First-principles data

MACE-MPA-0 (machine-learned potential) run on filled skutterudite Fe4LaSb12, ε_biax = +2.25% in the (111) plane, all other strains zero finished: energy relative to the unstrained cell = 14.79 meV/atom, mean in-plane stress, positive in tension = 4.309 GPa
B3LYP run on Cs3BrI2 in I4/mmm, -1.5% biaxial strain in the (001) plane finished: calculated smallest direct gap = 5.388 eV
HSE06@PBE run on ordered HfS0.5Se1.5, ultrathin sheet finished: electron affinity = 4.69 eV
GGA-PBE run on Y3Sc2GaN6 in P3m1 finished: calculated smallest direct gap = 0.920 eV
GGA-PBEsol run on B1 iron(II) oxide, ε_biax = +1% in the (001) plane, all other strains zero finished: magnetic moment = 2.00 μB per atom
GGA-PBE run on Al2GaLuO6 in R3 finished: volume = 10.3 Å³ per atom
GGA-PBEsol run on greenockite (cadmium sulfide) finished: volume = 24.7 Å³ per atom; vs lab value: volume 25.12 Å³/atom (diffraction)
PET-OMat-S (machine-learned potential) run on TaMo in Cmmm, +1.5% biaxial strain in the (100) plane (remark: without LO-TO splitting) finished: highest zone-center phonon = 197 cm⁻¹